DFT results

Within HSE06, the (100) surface of YbCoO3 [Pnma] (10.8 Å film) (remark: 4f levels left out) is found to have a calculated VBM–CBM gap of 2.80 eV.
Within GGA-PBEsol, the (11-20) Ba1 Ir1 O6 Pd1 surface [P312, trigonal] (7.8-Å-thick slab) (remark: doubtful: the gap is so narrow that the bands may be crossed or inverted) is found to have a calculated VBM–CBM gap of 0.02 eV.
Within HSE03+SOC, the (100) surface of SrCaSi4 [I-4m2] (4.3 Å film) is found to have a calculated VBM–CBM gap of 0.00 eV.
Within HSE06, Pd1 S2 [Pnnm, orthorhombic] is found to have a calculated VBM–CBM gap of 0.00 eV. Experimentally, Pd1 S2 (Pbca) has a band gap of 0.7 eV.